Calculated properties

- TlNb2CTe2 [P-3m1]: r2SCAN modulus of elasticity in shear 25.6 GPa, Young's modulus E 67.2 GPa
- Th6CuGe2 [I4/mcm]: r2SCAN density 10.91 g/cm³, energy of cohesion 5.66 eV/atom, density of states at the Fermi level 1.02 per eV per atom
- CsAu3S2 [P6_3/mmc]: HSEsol net magnetization 0.0 μB per atom
- demicheleite-(Br) (BiSBr) [Pnma]: optB86b-vdW cell volume per atom 27 Å³/atom [lab value: volume 26.00 Å³/atom (diffraction)]
- LaCrC2 [Amm2]: r2SCAN net magnetization 0.0 μB per atom
- Pt4SbTe7 [P3m1]: optB86b-vdW cell volume per atom 25 Å³/atom
- Ra5Ni5F29 [P1]: r2SCAN+U cell volume per atom 18 Å³/atom
- FeTa4Te4 [Cccm]: r2SCAN+rVV10 cell volume per atom 29 Å³/atom
- FeMoCl6 [R-3]: r2SCAN+U+rVV10 ΔH_f -1.1 eV/atom
- ThNb4C4 [I4/m]: r2SCAN ΔH_f -0.6 eV/atom
- LaB3C3 clathrate: PBE ΔH_f -0.1 eV/atom
- LuSc2Ni3Pb3 [Amm2]: r2SCAN density 10.36 g/cm³, energy of cohesion 4.29 eV/atom, density of states at the Fermi level 0.30 per eV per atom
- GdAg2 [Imma]: r2SCAN+rVV10 compression modulus 77 GPa
- SrAl2O4 [P6_322]: PBE cell volume per atom 14 Å³/atom [lab value: SrAl2O4 (P21): volume 13.71 Å³/atom (diffraction)]
- NaBiTi2O6 [P4mm]: HSE06 theoretical energy gap 3.1 eV [lab value: Bi0.5Na0.5TiO3 (rhombohedral perovskite, R3c): band gap 3.3 eV]
- WCl5 [C2/c]: r2SCAN+U+rVV10 ΔH_f -0.9 eV/atom [lab value: WCl5 (monoclinic, C2/m): formation enthalpy -514.2 kJ/mol (298 K)]
- BiSb3Cl2 [Pnma]: HSEsol ΔH_f -0.4 eV/atom
- NaCa4Sb3 [I4/mcm]: PBE maximum local magnetic moment 0.05 Bohr magnetons, volume magnetization μ_0M 0.04 T, absolute value of the spin polarization at E_F 17 %, lowest energy among non-FM spin configurations, referenced to FM 3.9 meV per magnetic atom
- MnIr2Al4 [I41/amd]: r2SCAN density 8.71 g/cm³, decomposition energy (negative if stable) 22 meV per atom, energy of cohesion 5.38 eV/atom, density of states at the Fermi level 0.39 per eV per atom
- MgMn4GeAs2 [Aem2]: r2SCAN cell volume per atom 20 Å³/atom
- LiAgTa2O6 [I4/mmm]: r2SCAN density 8.31 g/cm³, decomposition energy (negative if stable) 31 meV per atom, energy of cohesion 6.30 eV/atom
- Cs2Au2ICl5 [Pmm2]: HSE06 theoretical minimum vertical gap between the valence and conduction bands 0.62 eV
- CdVO3 [R-3c]: r2SCAN maximum local magnetic moment 0.85 Bohr magnetons, volume magnetization μ_0M 0.22 T, absolute value of the spin polarization at E_F 100 %, lowest energy among non-FM spin configurations, referenced to FM 4 meV per magnetic atom [lab value: CdVO3 (Pnma): net moment 0.2 μB/atom (roughly, at 2 K, by SQUID magnetometry, on a polycrystal)]
- OsZn [P-6m2]: r2SCAN theoretical energy gap 0.0 eV
- CsBa2IO6 [P4/nmm]: PBE net magnetization 0.0 μB per atom
- MoSi2O5(AsO4) [P2_1/c]: r2SCAN+U maximum local magnetic moment 0.42 Bohr magnetons, volume magnetization μ_0M 0.00 T, lowest energy among non-FM spin configurations, referenced to FM -1 meV per magnetic atom
- Cs3CoO3(O2) [C2/m]: r2SCAN+U net magnetization 0.1 μB per atom
- Lu2MgPtO6 [P2_1/c]: r2SCAN density 9.90 g/cm³, decomposition energy (negative if stable) 42 meV per atom, energy of cohesion 6.05 eV/atom
- Lu4TaNb3O16 [P2]: HSE06 with spin-orbit coupling decrease in the HSE06 bandgap on including SOC 0.01 eV
- antifluorite Rb2O [Fm-3m]: r2SCAN density 4.04 g/cm³, decomposition energy (negative if stable) -129 meV per atom, energy of cohesion 2.50 eV/atom [lab value: density 4 g/cm³ (cubic, 298 K), cohesive energy 177.8 kcal/mol (atomization energy per formula unit)]
- Na2GeB3 [R-3m]: r2SCAN+rVV10 density 2.80 g/cm³, decomposition energy (negative if stable) 50 meV per atom, energy of cohesion 4.29 eV/atom
- PbLuO2F [Pnma]: r2SCAN+rVV10 cell volume per atom 16 Å³/atom